Crystal & Symmetry & Case & Method & Remark & Calculated band gap [eV] & measured \\
\hline
SnS & P2$_1$/m, #11 & - & hybrid DFT (HSE06) & - & 0.66 & SnS (Pnma): band gap = 1.1 eV \\
Cd2SiO4 & P-3m1 & - & SOGGA & - & 1.27 & - \\
ZnAu$_2$Al & P4/mmm, #123 & cell parameters taken from MgAu$_2$Al & DFT (r2SCAN) & - & 0.00 & - \\
LuSc3GaN5 & R3m & - & r²SCAN-L & - & 0.55 & - \\
Hg$_5$Se$_2$Te$_3$ & R3m, #160 & cell parameters taken from Cd$_5$Se$_2$Te$_3$ & HISS & - & 0.00 & - \\
CsCuS & Cmcm & -1.2% uniaxial strain along [010] & DFT (r2SCAN) & - & 1.79 & - \\
Si3C & R-3m & - & BEEF-vdW & - & 0.00 & - \\
Ag$_2$ZnSiO$_4$ & Pc, #7 & under uniaxial strain of +1% in the [001] direction & HSE12 & - & 2.74 & - \\
HfNb$_2$C$_2$ & C2/m, #12 & - & optB88-vdW & - & 0.00 & - \\
Cd$_2$Ga$_2$O$_5$ & R3m, #160 & - & HSE12 & - & 1.94 & - \\
NbTa2W3 & P4/mmm & - & optB88-vdW & - & 0.00 & - \\
Mo4B2SnGe & P-6m2 & - & hybrid DFT (HSE06) & - & 0.00 & - \\
HfIrPdIn & F-43m & - & hybrid DFT (HSE06) & - & 0.00 & - \\
VRhGe & F$\bar{4}$3m, #216 & cell parameters taken from VCoGe & HLE16 & doubtful: the gap is so narrow that the bands may be crossed or inverted & 0.04 & - \\
MgCd$_2$Zn$_3$S$_6$ & P3m1, #156 & - & B3LYP & - & 2.78 & - \\
Ca$_2$CrMoO$_8$ & I$\bar{4}$m2, #119 & - & Hartree-Fock & - & 12.63 & - \\
CsHS & P21/m & -0.5% biaxial strain in the (010) plane & hybrid DFT (HSE06) & - & 4.27 & - \\
In2GaAlN4 & P3m1 & - & DFT (PBEsol) & - & 0.46 & - \\
CsZnI$_3$ & Cmc2$_1$, #36 & at a pressure of 1.5 GPa & DFT (r2SCAN) & - & 3.49 & - \\
TiWVC$_3$ & P3m1, #156 & (10$\bar{1}$0) biaxial strain, ε = -0.5% & DFT (PBEsol) & - & 0.00 & - \\
Cd5Se4Te & C2/m & - & DFT (r2SCAN) & - & 0.00 & CdSe0.8Te0.2 (alloy, P63mc): band gap = 1.56 eV (film, optical absorption) \\
Nb$_3$Mo & P4/mmm, #123 & - & LDA+SOC & - & 0.00 & - \\
Lu2CuAl3 & Cm & - & hybrid DFT (HSE06) & - & 0.00 & - \\
AlGaTe$_3$ & Cc, #9 & +2% equibiaxial strain in (100), other strain components zero & HSE12s & - & 1.21 & - \\